## LaLi₂SSbTe₃ [Pm]
DFT-PBEsol results
mh* (harmonic average over directions): 0.280 mₑ

## Ag8Ga [I4/mmm]
r2SCAN+SOC results
volume: 17.1 Å³/atom

## CoGa₈Ni₃Y₄ [Cm]
DFT (r2SCAN) results
volume: 17.2 Å³/atom

## CaO₄Sn₂Zn [Imm2]
r2SCAN+D3(BJ) results
electron effective mass m*: 0.27 mₑ

## Ge₂O₈TiZr [I-4], (001) biaxial strain, ε = +2.4%
mBJ results
mh* (harmonic average over directions): 1.121 mₑ

## F₃In₂P₃Sc₂ [C2]
mTASK results
median photon energy hν for optical transitions: 4.754 eV

## CaO₆WZr [P312]
PET-OMat-S (machine-learned potential) results
minimum optical phonon frequency ω_min at the Γ point (imaginary modes negative): 62.39 cm⁻¹

## Sc2Si4O11 [P-1], at 6 GPa
r2SCAN+D3(BJ) results
calculated Eg: 4.60 eV

## Pt5Rh2Al7 [Cmmm]
BLYP results
remark: doubtful: it includes the strain energy of another functional's geometry
formation enthalpy: -0.91 eV/atom

## CsRb2RhO4 [I-4m2]
PBEsol+SOC results
maximum local spin moment: 0.883 μ_B
magnitude of the largest atomic orbital magnetic moment: 0.002 μ_B

## BaMoPO6 [P312]
DFT (r2SCAN) results
modulus of rigidity (Hill average): 46.14 GPa
polycrystalline Young's modulus (Hill): 122.5 GPa
single-crystal elastic constant C11: 261.0 GPa
single-crystal elastic constant C12: 144.9 GPa
single-crystal elastic constant C13: 55.50 GPa
single-crystal elastic constant C33: 133.7 GPa

## Pd₇Ta [Fm-3m]
PET-MAD-S 1.6 (machine-learned potential) results
modulus of rigidity (Hill average): 74.87 GPa
polycrystalline Young's modulus (Hill): 197.6 GPa
single-crystal elastic constant C11: 242.1 GPa
single-crystal elastic constant C12: 153.2 GPa
single-crystal elastic constant C44: 106.2 GPa
νH: 0.320

## InN₂Sc [P-3m1], in the unit cell of GaScN₂
rev-vdW-DF2 results
mh* (harmonic average over directions): 0.903 mₑ
modulus of rigidity (Hill average): 42.04 GPa
polycrystalline Young's modulus (Hill): 119.8 GPa
single-crystal elastic constant C11: 315.0 GPa
single-crystal elastic constant C12: 309.1 GPa

## CuHgScTe₃ [Cm]
DFT-PBEsol results
remark: doubtful
electron effective mass m*: 0.80 mₑ

## 1T-HfTe₂, ε_[11-20] = -1.6%, uniaxial
HSE06+D3(BJ) results
calculated Eg: 0.00 eV

## Fe₂O₅SrY [P4/mmm]
PET-OMat-S (machine-learned potential) results
minimum optical phonon frequency ω_min at the Γ point (imaginary modes negative): 17.40 cm⁻¹

## Cd₂HgMg₂Te₅ [Cm], (001) biaxial strain, ε = -1%
DFT (r2SCAN) results
volume: 34.4 Å³/atom

## CoFe₂Ni₂Pt₃ [R3m]
DFT-PBEsol results
D(E) averaged from about 0.2 eV below to about 0.2 eV above EF: 1.009 states/eV per atom
spin polarization around the Fermi energy: -54.02 %
maximum local spin moment: 2.824 μ_B

## Cs3LuF6 [Fm-3m], on the lattice of Cs3ScF6
hybrid DFT (HSE06) results
calculated lowest direct bandgap: 7.796 eV

## Cu₄MnS₅ [I-4]
hybrid DFT (HSE06) results
net magnetization: 0.10 μB per atom

## wolframite InO₄Ta [P2/c], (001) biaxial strain, ε = +0.5%
hybrid DFT (HSE06) results
volume: 12.2 Å³/atom
observed: unstrained InO4Ta (P2/c): volume 11.98 Å³/atom (diffraction)

## NTi [P-6m2], in the unit cell of MoN
DFT (r2SCAN) results
net magnetization: 0.44 μB per atom

## Al₂Co₂NiRu [P3m1], 7.5 GPa
DFT (LDA) results
remark: doubtful
volume: 11.0 Å³/atom

## InNb₃O₉ [P6mm], in the unit cell of W₃InO₉
DFT (r2SCAN) results
D(E) averaged from about 0.4 eV below to about 0.4 eV above EF: 0.404 states/eV per atom